Calculated properties

lithium metagermanate(100) slab (space group Cmc2₁, no. 36), 14.4 Å slab
functional: HSE06@PBE
calculated band gap: 5.6 eV
experiment: bulk Li2GeO3 (Cmc21): optical gap 6.0 eV

MoSeTe (space group P-3m1)
functional: HSE06@PBE
calculated band gap: 0.8 eV

α-cristobalite SiO2 (space group P41212), (001) surface, 7.1 Å film
functional: DFT-HSE06
calculated band gap: 5.3 eV
experiment: bulk SiO2 (phase not stated): band gap 9.0 eV (300 K)

wurtzite silicon carbide
functional: HSE06@PBE
calculated band gap: 3.2 eV
experiment: band gap 3.2 eV (2H)